compound & space group & system & functional & remark & largest spin moment on one atom [μB] & measured \\
\hline
Ti₃VO₈ & C2/m, no. 12 & - & HSE06 & - & 0.963 & - \\
HgMgSe₂ & P3m1, no. 156 & Mg-site Au (Au_Mg), 1-in-9 replacement & mBJ & - & 0.259 & - \\
Ba₄Sn₂TiRuO₁₂ & I4/mmm, no. 139 & - & AM05 & - & 1.015 & - \\
GeCrTe₃ & R-3, no. 148 & - & r²SCAN+rVV10 & - & 3.314 & ordered moment = 3 μB (layered van der Waals crystal, ferromagnetic, single crystal, for Cr, 10 K, magnetization) \\
NaCrSe₂ & R-3m, no. 166 & - & AM05 & - & 3.045 & ordered moment = 2.3 μB (for Cr, neutron diffraction) \\
Cs₂AgYBr₆ & Fm-3m, no. 225 & neutral Cs self-interstitial (Csᵢ), 30-atom supercell & PBEsol & - & 0.114 & - \\
half-Heusler NiMnSb & - & (110) surface, 6.3 Å slab & PBE & - & 3.830 & - \\
Mg₃ZnO₄ & Pm-3m, no. 221 & neutral vacancy on the Mg sublattice (V_Mg), 32-atom supercell & mBJ & - & 0.187 & - \\
B2 CoFe & Pm-3m & - & WC & - & 2.602 & ordered moment = 2.9 μB (for Fe) \\
NaSb3F10 & P63 & neutral F vacancy (site 2 of 4), 28-atom cell & PBE & doubtful & 0.099 & - \\
thallium bismuth diselenide & R-3m, no. 166 & neutral Bi on the Tl site (Bi_Tl), 28-atom supercell, +1.2% in-plane biaxial strain, (0001)-oriented in the ordered crystal's frame & HSE06 & - & 0.000 & - \\
sodium ferrite & C2/m, no. 12 & - & r2SCAN & - & 4.070 & NaFeO2 (β, Pna21): ordered moment = 4.2 μB (for Fe, 290 K) \\
Ti₂Cl₃I₃ & Pm, no. 6 & - & optB88-vdW & - & 0.000 & - \\
MnSbS3 & R-3 & - & r²SCAN+rVV10 & - & 3.018 & - \\
perovskite calcium manganese oxide & Pnma, no. 62 & - & LAK & not the ground state & 2.840 & ordered moment = 2.6 μB (for Mn) \\
In₂GaP₂Sb & P3m1, no. 156 & neutral vacancy on the In sublattice (V_In) (next to 1 P and 3 Sb), 24-atom supercell & PBEsol+D3(BJ) & - & 0.076 & - \\